DFT results

Calculations on aluminium vanadate (AlVO4) [F-43m] (+1% (001) biaxial strain) with DFT-r2SCAN yield a strain energy of 1.000 meV per atom and a mean biaxial stress (tension positive) of 0.769 GPa.

With DFT-HSE06, we obtain for Na2LiN9 [C2/m] (remark: doubtful: it includes the strain energy of another functional's geometry) a mixing enthalpy with respect to R-3m NaN3 and R-3m LiN3 of 7.817 meV per atom.

With DFT-PBEsol, we obtain for Zn3PbSe2Te2 [Pm] a Hill shear modulus of 14.60 GPa, a Young's modulus E in the Hill approximation of 39.02 GPa, a Poisson's ratio νH in the Hill approximation of 0.336, a longitudinal wave velocity of the polycrystalline aggregate of 3.099 km/s and a transverse acoustic velocity vT in polycrystalline form of 1.539 km/s.

With DFT-PBEsol, we obtain for MgWRh2 [P4/mmm] a DOS near EF (about ±0.2 eV) of 0.600 states/eV per atom, an avg. Fermi velocity vF of 5.640 10⁵ m/s, a Hill shear modulus of 101.3 GPa, a Young's modulus E in the Hill approximation of 255.9 GPa, a C11 of 373.8 GPa and a C12 of 86.04 GPa.

Calculations on Al5In3P6Sb2 [R3m] with DFT-PBEsol yield a DOS near EF (about ±0.4 eV) of 0.090 states/eV per atom, a Hill shear modulus of 30.82 GPa, a Young's modulus E in the Hill approximation of 80.15 GPa, a C11 of 110.4 GPa, a C12 of 45.61 GPa and a C13 of 39.63 GPa.

With r²SCAN+D3(BJ)-ATM, we obtain for Cs3FrAt4 [Im-3m] a mean high-frequency relative permittivity of 3.484, a static refractive index n(0) averaged over directions of 1.867 and a birefringence (ne − no) of 0.000.

Calculations on PdTa5 [P4/mmm] with BEEF-vdW yield a DOS near EF (about ±0.2 eV) of 1.008 states/eV per atom.

Calculations on Sn3Si4 [R-3m] with PET-MAD-S 1.6 (machine-learned potential) yield a minimum optical phonon frequency ω_min at the Γ point (imaginary modes negative) of 30.45 cm^-1, an average κL at 300 K of 32.69 W/m·K, a κL (⊥ c, 300 K) of 37.47 W/m·K, a c-axis component of the lattice thermal conductivity tensor at 300 K of 23.12 W/m·K and an average κL at 300 K (isotopically pure) of 36.31 W/m·K.

With DFT-HSE06, we obtain for InB4As2P3 [R3m] a cell volume per atom of 14.8 Å^3/atom.

With DFT-PBEsol, we obtain for Fr4ZnP2 [R-3m] a directional harmonic mean hole mass ⟨1/mh*⟩⁻¹ of 0.852 m₀, a Hill shear modulus of 6.95 GPa, a Young's modulus E in the Hill approximation of 18.01 GPa, a C11 of 25.18 GPa, a C12 of 10.87 GPa and a C13 of 6.79 GPa.

When CaMgSi (Pnma) is measured, the band gap is 0.26 eV (photoemission). Calculations on calcium magnesium silicide (CaMgSi) [F-43m] with DFT-HSE06 yield a calculated direct band gap of 1.720 eV.

With optPBE-vdW, we obtain for infinite-layer CuSrO2 [P4/mmm] (-1.6% (001) biaxial strain) a minimum optical phonon frequency ω_min at the Γ point (imaginary modes negative) of 144.1 cm^-1.